At the r2SCAN level, tetragonal CuNiS4W (P-42c) shows a volume of 23 Å³ per atom. In experiments on B3CsO5 (P212121), the optical gap is 7.42 eV (absorption edge). According to DD-r2SCANH with spin-orbit coupling, monoclinic B3CsO5 (Cc) has a computed band-gap energy of 9.4 eV. Measurements on OSn (P4/nmm) find a band gap of 0.7 eV (indirect, optical absorption). According to DD-r2SCANH with spin-orbit coupling, orthorhombic OSn (Pbca) has a computed band-gap energy of 1.9 eV. At the r2SCAN+rVV10 level, cubic LaNa3S3 (Pm-3m) shows a magnetization M of 0.0 μ_B/atom. At the r2SCAN level, monoclinic B6Co5Mg3Ni4 (P2) shows a volume of 10 Å³ per atom. At the r2SCAN+rVV10 level, Tl2HgO2 (P-3m1) shows a computed band-gap energy of 1.7 eV. Experimentally, Ba2OTe (P4/nmm) has an optical gap of 2.93 eV (for light polarised perpendicular to c, at an unstated temperature, by optical absorption, on a thin flake of a single crystal). At the HSEsol level, tetragonal Ba2OTe (P4/nmm) shows a computed band-gap energy of 2.5 eV. According to r2SCAN, tetragonal AsHLaTi (P4/nmm) has a magnetization M of 0.0 μ_B/atom. At the r2SCAN level, CsUOCl4 (P4/mcc) shows an E_form of -2.5 eV per atom. At the r2SCAN level, tetragonal LaLiO2 (P4/nmm) shows an E_form of -2.8 eV per atom. At the PBEsol level, tetragonal BaPTc (P4/nmm) shows an E_form of -0.8 eV per atom. At the r2SCAN level, monoclinic BaO6PoRa2 (C2/m) shows a density ρ of 7.96 g/cm3 and a cohesive energy of 4.63 eV per atom.